Relaxed structures from a DFT study of Pd on Zn's site in ZnS (F-43m)

They can include metastable forms and reference structures, such as a clean host or a free molecule. Learned potentials proposed many of the starting structures, and made any amorphous part.

A periodic cell (PdS27Zn26, atomic moments summing to 1.6 μB), relaxed in r2SCAN with forces of up to 0.19 eV/Å left:
54
Lattice="-8.0852 0 8.0852 0 8.0852 8.0852 -8.0852 8.0852 0" pbc="T T T"
Zn -2.696 0.014 2.696
Zn -8.082 5.411 2.69
Zn -2.678 5.353 2.679
Zn -8.064 10.776 2.712
Zn -5.326 8.035 2.76
S -4.041 4.026 4.044
S -6.731 6.713 4.068
S -9.428 9.426 4.05
Zn -2.757 8.041 5.327
Zn -5.39 0.015 5.389
Zn -10.78 5.399 5.39
Zn -5.405 5.353 5.408
Zn -8.082 8.085 5.394
Zn -10.776 10.785 5.395
Zn -5.394 10.786 5.393
S -9.428 6.729 6.742
S -4.062 6.715 6.735
S -12.12 9.426 6.742
S -6.737 9.428 6.741
S -9.429 12.133 6.742
S -6.752 3.997 6.754
Pd -8.085 0.191 8.084
Zn -13.482 5.412 8.087
Zn -8.085 5.383 8.085
Zn -2.685 5.415 8.085
Zn -10.777 8.084 8.088
Zn -5.392 8.085 8.084
Zn -13.462 10.772 8.107
Zn -8.084 10.788 8.086
S -9.416 3.998 9.418
S -12.104 6.713 9.439
S -6.741 6.729 9.43
S -9.43 9.428 9.432
S -4.045 9.428 9.429
S -12.115 12.142 9.437
S -6.737 12.132 9.434
S -9.422 14.843 9.432
S -14.691 9.427 9.569
Zn -5.39 5.4 10.779
Zn -8.087 8.086 10.777
Zn -10.777 10.787 10.776
Zn -5.393 10.784 10.776
S -9.436 6.715 12.106
S -6.74 9.428 12.123
S -12.128 9.455 12.127
S -14.816 12.144 12.14
S -9.44 12.145 12.114
S -12.127 14.828 12.129
Zn -8.087 5.414 13.482
Zn -8.11 10.78 13.455
S -9.568 9.443 14.684
S -12.142 12.145 14.816
S -14.826 14.842 14.831
Zn -10.798 10.778 16.144

A periodic cell (PdS27Zn26, charge +2, atomic moments summing to 1.6 μB), relaxed in r2SCAN with forces of up to 0.12 eV/Å left:
54
Lattice="-8.0852 0 8.0852 0 8.0852 8.0852 -8.0852 8.0852 0" pbc="T T T"
Zn -2.708 2.731 0.044
Zn -5.355 5.365 0.044
Zn -2.717 0.048 2.717
Zn -5.384 2.7 2.7
Zn -0.046 2.737 2.713
Zn -8.042 5.364 2.732
Zn -2.704 5.4 2.7
Zn -5.377 8.082 2.71
S -4.042 4.035 4.043
S -6.734 6.742 4.044
S -9.424 9.424 4.046
Zn -5.37 0.05 5.368
Zn -8.039 2.732 5.376
Zn -2.7 2.7 5.384
Zn -10.766 5.402 5.404
Zn -5.383 5.401 5.382
Zn -0.046 5.367 5.353
Zn -8.08 8.09 5.401
Zn -2.706 8.081 5.378
Zn -5.394 10.776 5.395
S -6.739 4.061 6.74
S -9.433 6.741 6.738
S -4.044 6.742 6.734
S -12.124 9.426 6.745
S -6.735 9.431 6.737
S -9.432 12.113 6.738
Zn -5.376 2.735 8.039
Zn -2.729 5.369 8.04
Zn -8.086 5.421 8.085
Zn -10.77 8.09 8.09
Zn -5.401 8.09 8.08
Zn -8.086 10.773 8.085
Pd -8.078 16.106 8.091
S -9.43 4.059 9.431
S -12.127 6.743 9.437
S -6.737 6.741 9.434
S -9.434 9.431 9.435
S -4.044 9.425 9.426
S -14.825 9.456 9.432
S -12.131 12.12 9.438
S -6.737 12.112 9.434
S -9.463 14.772 9.464
Zn -5.403 5.404 10.766
Zn -8.091 8.09 10.768
Zn -10.775 10.777 10.777
S -9.437 6.741 12.125
S -12.125 9.439 12.13
S -6.744 9.425 12.124
S -14.814 12.121 12.125
S -9.438 12.118 12.136
S -12.127 14.813 12.13
S -9.423 9.446 14.832
S -12.121 12.119 14.817
S -14.792 14.77 14.791

A periodic cell (PdS27Zn26, charge -2), relaxed in r2SCAN:
54
Lattice="-8.0852 0 8.0852 0 8.0852 8.0852 -8.0852 8.0852 0" pbc="T T T"
S -4.041 4.039 4.041
S -6.744 6.72 4.038
S -9.442 9.427 4.04
Zn -5.394 5.407 5.391
Zn -8.085 8.087 5.372
Zn -10.77 10.782 5.394
Zn -8.077 2.622 5.468
S -6.725 4.061 6.732
S -9.434 6.728 6.733
S -4.039 6.718 6.744
S -12.112 9.429 6.724
S -6.738 9.427 6.74
S -9.439 12.13 6.741
Pd -7.732 0.504 7.708
Zn -5.456 2.631 8.086
Zn -8.085 5.381 8.083
Zn -10.791 8.089 8.082
Zn -5.372 8.087 8.084
Zn -8.087 10.801 8.086
Zn -10.732 13.525 8.159
S -9.432 4.032 9.435
S -12.126 6.728 9.433
S -6.733 6.727 9.435
S -9.435 9.43 9.437
S -4.04 9.428 9.443
S -12.121 12.116 9.405
S -6.742 12.13 9.44
S -9.389 14.867 9.39
S -14.743 9.498 9.564
Zn -8.162 13.523 10.733
Zn -10.731 16.111 10.73
Zn -10.773 5.393 10.772
Zn -13.48 8.1 10.782
Zn -8.083 8.089 10.79
Zn -16.145 10.776 10.784
Zn -10.79 10.811 10.797
Zn -5.396 10.784 10.768
Zn -13.446 13.457 10.779
S -9.432 6.727 12.126
S -12.131 9.43 12.128
S -6.721 9.428 12.112
S -14.823 12.14 12.137
S -9.395 12.112 12.13
S -12.112 14.822 12.116
Zn -10.777 13.453 13.446
Zn -10.788 8.097 13.475
Zn -13.467 10.794 13.465
Zn -16.141 13.502 13.503
Zn -13.51 16.147 13.509
S -9.581 9.505 14.736
S -12.14 12.141 14.823
S -14.782 14.769 14.781
Zn -10.789 10.781 16.146
Zn -13.505 13.502 16.14

A periodic cell (PdS27Zn26, charge -1, atomic moments summing to 0.9 μB), relaxed in r2SCAN with forces of up to 0.15 eV/Å left:
54
Lattice="-8.0852 0 8.0852 0 8.0852 8.0852 -8.0852 8.0852 0" pbc="T T T"
S -4.041 4.028 4.043
S -6.727 6.73 4.043
S -9.43 9.422 4.032
Zn -5.389 5.392 5.393
Zn -8.081 8.087 5.378
Zn -10.789 10.756 5.387
Zn -8.089 13.477 5.398
S -6.735 4.04 6.739
S -9.432 6.739 6.739
S -4.034 6.73 6.732
S -12.146 9.421 6.746
S -6.733 9.425 6.737
S -9.443 12.098 6.728
Pd -8.087 0.045 8.082
Zn -8.085 5.389 8.085
Zn -10.795 8.086 8.089
Zn -5.375 8.086 8.081
Zn -13.479 10.794 8.121
Zn -8.086 10.783 8.085
Zn -10.764 13.481 8.088
Zn -5.406 13.48 8.083
S -9.432 4.038 9.436
S -12.135 6.731 9.441
S -6.735 6.739 9.432
S -9.435 9.424 9.436
S -4.022 9.422 9.427
S -12.113 12.146 9.438
S -6.726 12.098 9.444
S -9.42 14.753 9.434
S -14.748 9.514 9.52
Zn -10.739 16.137 10.74
Zn -10.781 5.393 10.776
Zn -13.482 8.118 10.778
Zn -8.088 8.086 10.792
Zn -16.142 10.797 10.787
Zn -10.786 10.79 10.786
Zn -5.381 10.756 10.783
Zn -13.469 13.482 10.786
Zn -8.081 13.476 10.772
S -9.441 6.73 12.129
S -12.125 9.439 12.129
S -6.739 9.423 12.14
S -14.814 12.146 12.143
S -9.438 12.145 12.115
S -12.127 14.837 12.129
Zn -10.773 8.118 13.48
Zn -13.468 10.789 13.469
Zn -8.113 10.798 13.47
Zn -10.786 13.481 13.469
Zn -13.517 16.137 13.515
S -9.507 9.517 14.737
S -12.141 12.146 14.818
S -14.832 14.751 14.823
Zn -10.777 10.795 16.135

A periodic cell (PdS27Zn26, charge +1, atomic moments summing to 0.8 μB), relaxed in r2SCAN with forces of up to 0.15 eV/Å left:
54
Lattice="-8.0852 0 8.0852 0 8.0852 8.0852 -8.0852 8.0852 0" pbc="T T T"
Zn -5.387 5.395 0.032
Zn -2.692 0.046 2.696
Zn -5.384 2.692 2.7
Zn -8.049 5.392 2.706
Zn -2.687 5.359 2.684
Zn -5.333 8.048 2.757
S -4.037 4.021 4.045
S -9.414 9.425 4.048
S -6.726 6.719 4.067
Zn -2.75 8.059 5.332
Zn -5.395 0.046 5.387
Zn -2.699 2.689 5.39
Zn -10.774 5.408 5.396
Zn -5.397 5.357 5.401
Zn -0.032 5.398 5.383
Zn -8.076 8.083 5.401
Zn -5.393 10.782 5.397
S -9.427 6.734 6.744
S -4.055 6.719 6.728
S -6.736 9.432 6.74
S -9.435 12.115 6.734
S -6.752 4.009 6.754
S -12.127 9.419 6.756
Pd -8.088 0.108 8.084
Zn -8.086 5.393 8.087
Zn -2.696 5.399 8.055
Zn -10.771 8.082 8.095
Zn -5.394 8.083 8.075
Zn -13.461 10.791 8.095
Zn -8.086 10.778 8.084
S -9.418 4.006 9.42
S -12.111 6.721 9.442
S -6.738 6.736 9.426
S -9.431 9.431 9.435
S -4.043 9.424 9.419
S -12.116 12.149 9.44
S -6.733 12.109 9.437
S -9.393 14.823 9.416
S -14.723 9.415 9.54
Zn -5.398 5.409 10.774
Zn -8.095 8.08 10.771
Zn -16.159 10.797 10.802
Zn -10.776 10.783 10.774
S -9.445 6.72 12.111
S -6.755 9.425 12.122
S -12.128 9.46 12.126
S -14.812 12.148 12.146
S -9.445 12.152 12.108
S -12.127 14.837 12.128
Zn -8.098 10.804 13.448
S -9.534 9.437 14.708
S -12.143 12.151 14.814
S -14.851 14.827 14.852
Zn -10.799 10.794 16.156

A periodic cell (PdS27Zn26, charge +1, atomic moments summing to 2.4 μB), relaxed in r2SCAN:
54
Lattice="-8.0852 0 8.0852 0 8.0852 8.0852 -8.0852 8.0852 0" pbc="T T T"
Zn -2.706 2.715 0.036
Zn -5.36 5.372 0.024
Zn -2.722 0.047 2.72
Zn -5.389 2.71 2.697
Zn -0.033 2.717 2.707
Zn -8.064 5.372 2.724
Zn -2.698 5.396 2.698
Zn -5.372 8.076 2.713
S -4.041 4.045 4.043
S -6.736 6.738 4.041
S -9.428 9.43 4.053
Zn -5.365 0.047 5.364
Zn -8.052 2.714 5.38
Zn -2.697 2.708 5.388
Zn -10.771 5.399 5.399
Zn -5.388 5.395 5.385
Zn -0.023 5.374 5.36
Zn -8.08 8.087 5.398
Zn -2.711 8.076 5.375
Zn -5.395 10.776 5.396
S -6.74 4.053 6.74
S -9.432 6.739 6.738
S -4.043 6.737 6.735
S -12.116 9.429 6.742
S -6.74 9.432 6.742
S -9.43 12.131 6.739
Zn -5.378 2.718 8.048
Zn -8.086 5.409 8.086
Zn -2.725 5.374 8.059
Zn -10.771 8.087 8.091
Zn -5.398 8.088 8.079
Zn -8.086 10.783 8.085
Pd -8.08 16.125 8.089
S -9.43 4.051 9.432
S -12.127 6.739 9.435
S -6.736 6.74 9.433
S -9.429 9.432 9.431
S -4.053 9.43 9.431
S -14.809 9.456 9.444
S -12.136 12.117 9.438
S -6.739 12.13 9.432
S -9.481 14.785 9.479
Zn -5.399 5.401 10.771
Zn -8.091 8.086 10.772
Zn -10.774 10.777 10.774
S -9.434 6.738 12.13
S -12.125 9.444 12.129
S -6.741 9.43 12.118
S -14.815 12.116 12.121
S -9.438 12.114 12.139
S -12.127 14.817 12.129
S -9.439 9.449 14.819
S -12.117 12.115 14.818
S -14.773 14.784 14.776

A periodic cell (PdS27Zn26, charge -1, atomic moments summing to 0.8 μB), relaxed in r2SCAN with forces of up to 0.17 eV/Å left:
54
Lattice="-8.0852 0 8.0852 0 8.0852 8.0852 -8.0852 8.0852 0" pbc="T T T"
Zn -5.324 8.029 2.751
S -4.031 4.026 4.033
S -9.425 9.426 4.047
S -6.729 6.705 4.059
Zn -2.751 8.031 5.325
Zn -5.388 0 5.387
Zn -5.401 5.352 5.399
Zn -8.076 8.082 5.383
Zn -10.751 10.797 5.396
S -6.737 3.991 6.739
S -9.42 6.722 6.739
S -4.058 6.705 6.731
S -12.099 9.433 6.726
S -6.736 9.431 6.738
S -9.418 12.153 6.739
Pd -8.045 0.482 8.043
Zn -8.076 5.362 8.075
Zn -10.775 8.087 8.082
Zn -5.383 8.083 8.076
Zn -13.449 10.76 8.103
Zn -8.084 10.804 8.082
Zn -10.733 13.534 8.126
S -9.409 3.978 9.411
S -12.095 6.708 9.43
S -6.739 6.722 9.421
S -9.427 9.434 9.429
S -4.046 9.429 9.426
S -12.104 12.146 9.424
S -6.739 12.153 9.418
S -9.426 14.876 9.428
S -14.635 9.462 9.584
Zn -10.747 5.346 10.748
Zn -8.127 13.534 10.733
Zn -8.083 8.087 10.774
Zn -16.118 10.75 10.79
Zn -10.78 10.798 10.778
Zn -5.398 10.798 10.75
Zn -13.465 13.475 10.779
Zn -10.765 16.149 10.762
S -9.429 6.71 12.097
S -12.124 9.445 12.124
S -6.726 9.433 12.101
S -9.425 12.146 12.102
S -14.818 12.152 12.147
S -12.125 14.821 12.125
Zn -8.104 10.762 13.446
Zn -13.473 10.794 13.471
Zn -16.127 13.545 13.515
Zn -10.78 13.474 13.462
S -9.585 9.468 14.633
S -12.148 12.152 14.819
S -14.82 14.905 14.82
Zn -10.791 10.753 16.117
Zn -13.517 13.545 16.126

A periodic cell (PdS27Zn26, charge -2), relaxed in r2SCAN with forces of up to 0.16 eV/Å left:
54
Lattice="-8.0852 0 8.0852 0 8.0852 8.0852 -8.0852 8.0852 0" pbc="T T T"
Zn -5.392 2.74 2.667
Zn -5.347 8.096 2.76
Zn -8.083 10.841 2.765
S -4.035 4.074 4.035
S -6.741 6.736 4.061
S -9.461 9.457 4.056
Zn -2.691 2.738 5.406
Zn -5.381 5.426 5.406
Zn -8.086 8.122 5.373
S -6.76 4.086 6.702
S -9.437 6.752 6.724
S -4.031 6.761 6.741
S -12.118 9.436 6.693
S -6.73 9.463 6.731
S -9.432 12.17 6.738
Pd -7.644 0.527 7.911
Zn -5.623 2.5 7.981
Zn -10.743 2.709 8.039
Zn -8.088 5.406 8.083
Zn -10.797 8.117 8.069
Zn -5.369 8.123 8.082
Zn -8.086 10.833 8.075
Zn -10.766 13.526 8.169
S -12.182 12.099 9.339
S -9.425 4.063 9.449
S -12.123 6.76 9.434
S -6.733 6.758 9.425
S -9.443 9.462 9.418
S -4.029 9.471 9.428
S -6.733 12.172 9.417
S -9.389 14.891 9.36
S -14.699 9.565 9.733
Zn -10.84 10.843 10.747
Zn -13.444 13.451 10.741
Zn -8.138 13.574 10.711
Zn -10.715 16.153 10.705
Zn -10.764 5.436 10.774
Zn -8.087 8.124 10.774
S -9.422 6.769 12.13
S -6.723 9.464 12.095
S -9.438 12.166 12.069
S -12.106 14.839 12.064
S -12.089 9.46 12.168
S -14.815 12.199 12.168
Zn -5.394 8.068 13.442
Zn -10.788 13.495 13.431
Zn -8.044 5.479 13.524
Zn -10.735 8.154 13.518
Zn -13.452 10.833 13.463
Zn -8.123 10.802 13.454
S -9.456 9.521 14.768
S -12.109 12.164 14.823
S -14.763 14.844 14.784
Zn -13.49 13.541 16.115

A periodic cell (PdS27Zn26, charge -2), relaxed in r2SCAN with forces of up to 0.14 eV/Å left:
54
Lattice="-8.0852 0 8.0852 0 8.0852 8.0852 -8.0852 8.0852 0" pbc="T T T"
S -4.042 4.051 4.032
S -6.75 6.728 4.024
S -9.443 9.437 4.037
Zn -2.687 2.708 5.389
Zn -5.405 5.414 5.375
Zn -8.086 8.09 5.365
Zn -2.748 8.082 5.359
Zn -8.022 2.554 5.54
S -6.712 4.078 6.738
S -9.434 6.734 6.732
S -4.052 6.709 6.737
S -12.109 9.436 6.719
S -6.743 9.428 6.739
S -9.436 12.139 6.731
Pd -7.77 0.623 7.602
Zn -5.439 2.652 8.085
Zn -8.086 5.385 8.082
Zn -10.791 8.095 8.079
Zn -5.376 8.086 8.081
Zn -8.088 10.809 8.082
Zn -2.747 10.798 8.076
Zn -10.731 13.529 8.152
S -9.442 4.035 9.425
S -12.136 6.736 9.422
S -6.736 6.73 9.435
S -9.433 9.434 9.431
S -12.105 12.117 9.414
S -6.745 12.146 9.429
S -9.389 14.859 9.399
S -4.058 9.43 9.454
S -14.762 9.503 9.523
Zn -8.179 13.505 10.75
Zn -10.73 16.118 10.726
Zn -10.779 5.401 10.758
Zn -13.502 8.111 10.755
Zn -8.087 8.091 10.788
Zn -16.149 10.778 10.771
Zn -10.774 10.815 10.817
Zn -5.408 10.801 10.763
Zn -13.444 13.461 10.774
S -9.443 6.731 12.121
S -12.162 9.435 12.106
S -6.708 9.421 12.098
S -14.83 12.145 12.125
S -12.1 14.816 12.115
S -9.37 12.084 12.165
Zn -10.764 13.44 13.445
Zn -13.479 10.799 13.461
Zn -16.136 13.515 13.497
Zn -13.492 16.147 13.492
S -9.682 9.536 14.7
S -12.163 12.157 14.817
S -14.797 14.809 14.778
Zn -13.522 13.525 16.125

A periodic cell (PdS64Zn63, atomic moments summing to 1.6 μB), relaxed in r2SCAN:
128
Lattice="-10.7802 0 10.7802 0 10.7802 10.7802 -10.7802 10.7802 0" pbc="T T T"
Zn -2.687 0.005 2.687
Zn -10.775 8.107 2.684
Zn -5.377 8.065 2.692
Zn -8.011 10.74 2.769
S -4.039 4.036 4.04
S -6.736 6.728 4.043
S -12.122 12.124 4.044
S -9.424 9.418 4.062
Zn -5.39 0.005 5.39
Zn -5.389 5.384 5.39
Zn -13.473 8.087 5.389
Zn -8.087 8.065 5.403
Zn -2.692 8.066 5.378
Zn -10.777 10.779 5.392
Zn -5.39 10.761 5.39
Zn -13.473 13.474 5.39
Zn -8.08 13.475 5.396
Zn -10.775 16.175 5.397
S -6.739 4.036 6.741
S -9.436 6.718 6.747
S -4.042 6.728 6.738
S -12.125 9.428 6.74
S -6.739 9.419 6.74
S -14.82 12.124 6.74
S -9.43 12.125 6.739
S -12.125 14.822 6.739
Zn -2.767 10.745 8.011
Zn -8.093 0.005 8.092
Zn -13.478 5.396 8.082
Zn -8.099 5.365 8.1
Zn -16.171 8.087 8.087
Zn -10.779 8.082 8.086
Zn -5.401 8.067 8.088
Zn -13.473 10.778 8.087
Zn -8.084 10.777 8.084
Zn -16.17 13.474 8.087
Zn -10.779 13.476 8.086
Zn -5.397 13.475 8.079
Zn -13.472 16.17 8.088
Zn -8.088 16.177 8.088
S -9.444 4.003 9.443
S -12.125 6.731 9.435
S -6.746 6.719 9.437
S -14.821 9.428 9.435
S -9.432 9.428 9.433
S -4.058 9.42 9.425
S -17.517 12.124 9.438
S -12.126 12.125 9.434
S -6.738 12.125 9.431
S -14.822 14.821 9.436
S -9.432 14.824 9.433
S -12.127 17.523 9.433
Pd -10.782 0.205 10.78
Zn -10.78 5.379 10.78
Zn -18.878 8.109 10.784
Zn -13.474 8.082 10.781
Zn -8.086 8.082 10.779
Zn -2.68 8.111 10.777
Zn -16.169 10.779 10.783
Zn -10.78 10.779 10.78
Zn -5.391 10.779 10.777
Zn -18.856 13.465 10.805
Zn -13.474 13.475 10.781
Zn -8.086 13.476 10.779
Zn -16.163 16.175 10.785
Zn -10.78 16.176 10.78
S -12.116 4.003 12.116
S -14.813 6.718 12.124
S -9.435 6.731 12.125
S -17.499 9.418 12.136
S -12.127 9.428 12.128
S -6.739 9.428 12.126
S -14.821 12.125 12.13
S -9.433 12.125 12.127
S -4.042 12.125 12.123
S -17.507 14.829 12.137
S -12.127 14.824 12.128
S -6.737 14.822 12.125
S -14.81 17.531 12.123
S -9.432 17.522 12.129
S -12.103 20.242 12.109
S -20.086 12.121 12.257
Zn -13.46 5.365 13.46
Zn -8.083 5.396 13.477
Zn -10.781 8.082 13.474
Zn -5.389 8.087 13.473
Zn -13.476 10.778 13.476
Zn -8.086 10.779 13.473
Zn -21.536 13.466 13.487
Zn -16.165 13.475 13.48
Zn -10.781 13.476 13.474
Zn -5.389 13.474 13.473
Zn -13.473 16.177 13.472
Zn -8.087 16.17 13.473
S -12.123 6.719 14.814
S -14.82 9.419 14.821
S -9.434 9.428 14.821
S -12.129 12.125 14.822
S -6.739 12.124 14.82
S -20.203 14.83 14.834
S -14.82 14.833 14.818
S -9.434 14.822 14.823
S -17.516 17.523 14.824
S -12.123 17.531 14.811
S -14.818 20.216 14.819
S -17.485 12.134 14.856
Zn -8.088 8.087 16.171
Zn -10.783 10.779 16.168
Zn -13.482 13.475 16.163
Zn -8.086 13.475 16.17
Zn -16.171 16.174 16.17
Zn -10.785 16.176 16.162
S -12.135 9.419 17.5
S -14.856 12.135 17.484
S -9.437 12.125 17.516
S -17.522 14.833 17.521
S -12.14 14.833 17.503
S -20.217 17.531 17.53
S -14.825 17.524 17.515
S -17.522 20.216 17.522
Zn -10.808 13.47 18.848
Zn -10.784 8.11 18.879
S -12.256 12.13 20.081
S -14.837 14.832 20.201
S -17.529 17.531 20.217
S -20.233 20.243 20.236
Zn -13.489 13.468 21.531
Zn -16.178 16.176 21.555

A periodic cell (PdS64Zn63, charge -2), relaxed in r2SCAN:
128
Lattice="-10.7802 0 10.7802 0 10.7802 10.7802 -10.7802 10.7802 0" pbc="T T T"
S -4.044 4.043 4.044
S -6.737 6.735 4.043
S -9.437 9.418 4.042
S -12.14 12.124 4.042
Zn -5.39 5.392 5.389
Zn -8.096 8.09 5.381
Zn -10.779 10.782 5.365
Zn -13.472 13.467 5.383
Zn -10.778 16.175 5.396
S -6.734 4.043 6.734
S -9.433 6.739 6.734
S -4.043 6.734 6.736
S -12.126 9.431 6.735
S -6.74 9.424 6.739
S -14.82 12.126 6.737
S -9.433 12.125 6.736
S -12.134 14.82 6.741
Zn -8.088 5.393 8.086
Zn -10.785 8.081 8.083
Zn -5.384 8.088 8.094
Zn -13.478 10.776 8.082
Zn -8.083 10.781 8.082
Zn -2.706 10.791 8.085
Zn -16.171 13.473 8.089
Zn -10.779 13.478 8.082
Zn -13.467 16.183 8.097
Zn -10.764 2.599 8.184
S -9.421 4.063 9.426
S -12.131 6.732 9.432
S -6.736 6.738 9.433
S -14.825 9.428 9.432
S -9.433 9.428 9.433
S -4.045 9.416 9.437
S -17.503 12.13 9.422
S -12.129 12.125 9.433
S -6.737 12.126 9.433
S -14.818 14.823 9.431
S -9.433 14.821 9.433
S -12.135 17.522 9.436
Pd -10.432 0.466 10.413
Zn -8.171 2.612 10.774
Zn -10.78 5.372 10.779
Zn -13.478 8.082 10.776
Zn -8.083 8.081 10.784
Zn -16.19 10.782 10.779
Zn -10.78 10.78 10.78
Zn -5.366 10.782 10.779
Zn -13.479 13.477 10.784
Zn -8.083 13.478 10.778
Zn -16.171 16.169 10.794
Zn -10.78 16.196 10.779
Zn -13.422 18.92 10.839
S -12.13 4.037 12.13
S -14.821 6.737 12.132
S -9.432 6.732 12.131
S -17.521 9.427 12.128
S -12.128 9.43 12.128
S -6.736 9.431 12.127
S -14.826 12.125 12.13
S -9.433 12.125 12.129
S -4.044 12.124 12.141
S -17.522 14.812 12.098
S -12.126 14.822 12.126
S -6.742 14.82 12.134
S -14.821 17.516 12.123
S -9.437 17.523 12.134
S -12.083 20.257 12.083
S -20.144 12.189 12.262
Zn -10.842 18.92 13.422
Zn -13.419 21.507 13.418
Zn -13.467 5.381 13.466
Zn -16.179 8.093 13.466
Zn -10.776 8.082 13.478
Zn -18.869 10.793 13.48
Zn -13.479 10.784 13.479
Zn -8.083 10.776 13.478
Zn -21.544 13.469 13.477
Zn -16.191 13.488 13.469
Zn -10.785 13.477 13.48
Zn -5.385 13.467 13.472
Zn -18.852 16.146 13.465
Zn -13.478 16.181 13.477
Zn -8.099 16.184 13.466
Zn -16.158 18.863 13.477
S -12.132 6.737 14.821
S -14.822 9.425 14.821
S -9.432 9.428 14.826
S -17.5 12.129 14.842
S -12.131 12.126 14.827
S -6.738 12.126 14.821
S -20.213 14.846 14.844
S -14.819 14.82 14.821
S -9.432 14.824 14.818
S -17.517 17.514 14.817
S -12.123 17.515 14.823
S -14.819 20.217 14.819
Zn -13.467 8.092 16.178
Zn -16.172 10.784 16.169
Zn -10.78 10.781 16.19
Zn -18.864 13.48 16.16
Zn -13.466 13.49 16.194
Zn -8.091 13.474 16.17
Zn -16.169 16.17 16.169
Zn -10.797 16.166 16.174
Zn -18.855 18.866 16.183
Zn -13.478 18.863 16.157
Zn -16.167 21.55 16.167
S -12.129 9.427 17.52
S -14.845 12.129 17.496
S -9.419 12.127 17.502
S -17.521 14.821 17.519
S -12.091 14.805 17.531
S -20.212 17.507 17.506
S -14.816 17.513 17.517
S -17.513 20.226 17.514
Zn -13.463 16.144 18.849
Zn -16.162 13.48 18.863
Zn -18.864 16.181 18.862
Zn -21.533 18.884 18.889
Zn -16.183 18.866 18.855
Zn -18.92 21.548 18.921
S -12.277 12.193 20.14
S -14.847 14.848 20.212
S -17.508 17.508 20.211
S -20.173 20.143 20.172
Zn -13.484 13.473 21.545
Zn -18.89 18.884 21.532
Zn -16.179 16.177 21.557

A periodic cell (PdS64Zn63, charge -1, atomic moments summing to 0.8 μB), relaxed in r2SCAN:
128
Lattice="-10.7802 0 10.7802 0 10.7802 10.7802 -10.7802 10.7802 0" pbc="T T T"
S -4.042 4.036 4.042
S -6.736 6.734 4.044
S -9.426 9.429 4.041
S -12.124 12.126 4.031
Zn -5.39 5.386 5.39
Zn -8.089 8.092 5.385
Zn -10.778 10.781 5.372
Zn -13.468 13.462 5.379
S -6.738 4.036 6.739
S -9.431 6.736 6.736
S -4.044 6.734 6.736
S -12.126 9.434 6.736
S -6.733 9.429 6.734
S -14.826 12.124 6.737
S -9.433 12.123 6.737
S -12.128 14.817 6.732
Zn -8.089 5.386 8.09
Zn -10.781 8.084 8.082
Zn -5.383 8.093 8.091
Zn -13.478 10.779 8.083
Zn -8.081 10.781 8.081
Zn -16.186 13.46 8.097
Zn -10.778 13.477 8.082
Zn -13.478 16.163 8.084
Zn -10.78 18.864 8.091
S -9.428 4.044 9.43
S -12.126 6.739 9.435
S -6.734 6.736 9.431
S -14.825 9.434 9.435
S -9.432 9.431 9.432
S -4.035 9.43 9.427
S -17.536 12.124 9.44
S -12.127 12.126 9.433
S -6.735 12.123 9.434
S -14.83 14.816 9.432
S -9.431 14.82 9.432
S -12.137 17.498 9.424
Pd -10.781 0.028 10.778
Zn -10.78 5.376 10.78
Zn -13.479 8.084 10.78
Zn -8.082 8.084 10.781
Zn -16.191 10.78 10.782
Zn -10.78 10.78 10.78
Zn -5.369 10.78 10.778
Zn -18.873 13.484 10.815
Zn -13.479 13.477 10.782
Zn -8.081 13.477 10.778
Zn -16.168 16.175 10.785
Zn -10.781 16.18 10.78
Zn -13.461 18.869 10.784
Zn -8.098 18.868 10.776
S -12.132 4.044 12.131
S -14.827 6.736 12.129
S -9.434 6.739 12.126
S -17.525 9.43 12.134
S -12.128 9.432 12.128
S -6.735 9.434 12.126
S -14.825 12.123 12.127
S -9.432 12.126 12.127
S -4.024 12.125 12.12
S -17.499 14.845 12.136
S -12.129 14.82 12.129
S -6.73 14.816 12.128
S -14.826 17.514 12.126
S -9.423 17.497 12.136
S -12.112 20.145 12.122
S -20.144 12.209 12.21
Zn -13.424 21.53 13.426
Zn -13.472 5.387 13.47
Zn -8.082 5.395 13.479
Zn -16.178 8.093 13.469
Zn -10.78 8.084 13.478
Zn -18.872 10.814 13.472
Zn -13.48 10.781 13.479
Zn -8.083 10.779 13.477
Zn -21.532 13.491 13.478
Zn -16.175 13.478 13.478
Zn -10.783 13.477 13.478
Zn -5.375 13.46 13.463
Zn -13.477 16.179 13.476
Zn -8.083 16.163 13.476
Zn -16.162 18.868 13.474
Zn -10.78 18.865 13.468
S -12.13 6.736 14.825
S -14.827 9.429 14.826
S -9.434 9.434 14.824
S -17.501 12.134 14.84
S -12.127 12.123 14.824
S -6.734 12.124 14.823
S -20.204 14.848 14.845
S -14.822 14.826 14.821
S -9.432 14.817 14.829
S -17.514 17.528 14.825
S -12.126 17.512 14.828
S -14.814 20.22 14.815
Zn -10.777 5.395 16.173
Zn -13.471 8.092 16.175
Zn -16.17 10.79 16.17
Zn -10.782 10.78 16.188
Zn -18.862 13.479 16.166
Zn -13.479 13.479 16.174
Zn -8.093 13.462 16.181
Zn -16.17 16.173 16.17
Zn -10.784 16.176 16.167
Zn -18.866 18.867 16.177
Zn -13.475 18.867 16.163
Zn -16.17 21.552 16.17
S -12.134 9.429 17.52
S -14.839 12.134 17.501
S -9.437 12.126 17.53
S -17.519 14.826 17.52
S -12.136 14.848 17.496
S -20.214 17.512 17.512
S -14.826 17.528 17.515
S -17.526 20.22 17.525
Zn -13.469 10.814 18.868
Zn -16.166 13.478 18.862
Zn -10.809 13.491 18.863
Zn -18.864 16.179 18.864
Zn -13.479 16.176 18.861
Zn -16.179 18.867 18.866
Zn -18.917 21.529 18.914
S -12.197 12.209 20.132
S -14.842 14.845 20.204
S -17.514 17.513 20.215
S -20.227 20.142 20.218
Zn -13.468 13.485 21.525
Zn -16.173 16.175 21.554
